crystal, symmetry, case, theory, work function φ [eV], expt.
RuGe2, -, "(111) film, about 14 Å thick, with Ag for the outermost Ge", DFT-PBE, 4.0, -
L11 PtPd, -, "(11-20)-oriented surface, 9.6 Å slab", revPBE, 4.9, -
CrB-type NiB, -, "(100)-oriented surface, 8.7 Å slab", DFT-PBE, 4.9, -
TaB, Fm-3m, "(001) surface, 9.2 Å film", DFT-PBEsol, 4.9, TaB (Cmcm): work function 2.9 eV
ZrNi4As2, P42/mnm, "(001) surface, 3.7 Å film", DFT-PBEsol, 4.6, -
PdSi, "P2₁3, #198", "(001)-oriented surface, 4.8 Å slab", DFT-PBEsol, 4.8, -
MgYTl, P-62m, "(10-10) surface, 6.5 Å film", DFT-PBE, 3.2, -
RuAsN, "Pmn2₁, #31", "(100)-oriented surface, 8.5 Å slab", LDA+SOC, 4.7, -
HfZrTiN₃, "Imm2, #44", "(010)-oriented surface, 6.7 Å slab", DFT-r2SCAN, 2.3, -
IrCo, "C2/m, #12", "(001)-oriented surface, 12.9 Å slab", DFT-PBEsol, 5.2, -
PtCo2Si6, Immm, "(001) surface, 17.3 Å film", vdW-DF-cx, 4.8, -
PtNiAl₂, "Pmn2₁, #31", "(100)-oriented surface, 6.2 Å slab", DFT-PBEsol, 4.8, -
In, Im-3m, "(001) surface, 5.6 Å film", LDA+SOC, 4.4, In (I4/mmm): work function 4.12 eV
Ag2CuSn, P21/m, "(010) surface, 7.0 Å film", DFT-r2SCAN, 4.5, -
CaZn₂Ge₂, "P4/nmm, #129", "(100)-oriented surface, 6.3 Å slab", DFT (LDA), 4.4, -
W₂MoSi₆, "Fmmm, #69", "(110)-oriented surface, 5.9 Å slab", DFT-PBEsol, 4.9, -